- 8H-ZnS, -2% biaxial strain in the (0001) plane: GGA-PBE volume 19.6 A^3/atom [measured: unstrained ZnS (8-layer polytype, P63mc): volume = 19.71 Å³/atom (diffraction)]
- Co3Ag3Al2 intermetallic (space group Fmmm, no. 69): MACE-MPA-0 (machine-learned potential) volume 14.3 A^3/atom
- PbGe2C (space group P3m1, no. 156): LDA volume 18.6 A^3/atom
- vacancy-ordered double perovskite Cs2SnCl6, -1% biaxial strain in the (001) plane: PET-OMAD-S+D3(BJ) (machine-learned potential) volume 27.9 A^3/atom [measured: unstrained Cs2SnCl6 (Fm-3m): volume = 30.77 Å³/atom (diffraction)]